First-principles data

TaN [P63/mmc] by PET-OMat-S (machine-learned potential) => bulk elastic modulus 328 GPa; vs measured: TaN (P-6m2): bulk modulus 351 GPa (powder, in situ high-pressure X-ray diffraction)
BiCaFZn [P4/nmm] by HSEsol => calculated band gap 0.74 eV
AlCGaO [P3m1], uniaxially strained by +2.4% along [0001] by PBE+D3(BJ) => mean density of states in a window of roughly ±0.2 eV centred on EF 0.089 states/eV per atom
B2 HfIr [Pm-3m] by rVV10 (remark: doubtful) => mean density of states in a window of roughly ±0.2 eV centred on EF 1.020 states/eV per atom, average band velocity magnitude at EF 4.977 10⁵ m/s
Si3C2 [Cm], +1.6% uniaxial strain along [010] by PBE => mean density of states in a window of roughly ±0.2 eV centred on EF 0.152 states/eV per atom, strain energy per atom 2.100 meV per atom, tension-positive uniaxial stress 3.826 GPa
GePdPtSi [P21/m], +1% isotropic strain within the (100) plane by PBEsol => atomic volume 15.6 Å3/atom
FeHfTi2 [P4/mmm] by LDA => formation enthalpy -0.22 eV/atom
O8SiSn3 [Immm] by PBEsol => electron effective mass 0.22 m_e
MnNiPtRu [Pmmm] by vdW-DF-cx => magnetic moment 0.69 μB per atom
L10 PtZn by PBE => calculated band gap 0.00 eV
MoS4W, two-dimensional crystal, +4% equibiaxial in-plane strain by PBEsol => strain energy per atom 46.12 meV per atom, mean in-plane 2D stress (positive = tensile) 6.145 N/m
CdIn2HfO6 [P-6m2] by r2SCAN => formation enthalpy -2.00 eV/atom